First-principles data

Task: estimate the MEAM (force field) result for CoNi5 intermetallic (space group #123) (uniaxial [110] strain of +1.6%).
Answer: atomic volume 11 Å3/atom

Task: estimate the hybrid DFT (HSE06) result for Ta2Nb3CN4 (space group #156).
Answer: atomic volume 11 Å3/atom

Q: What does PET-MAD-S 1.6 (machine-learned potential) give for hafnium niobium tungsten carbide (HfNbW2C4) (space group #65)?
A: The atomic volume is 11 Å3/atom.

Q: What does DFT (LDA) give for AlB2-type CrB2 (remark: doubtful)?
A: The atomic volume is 7 Å3/atom.
Measurements on it find a volume of 7.82 Å³/atom (diffraction).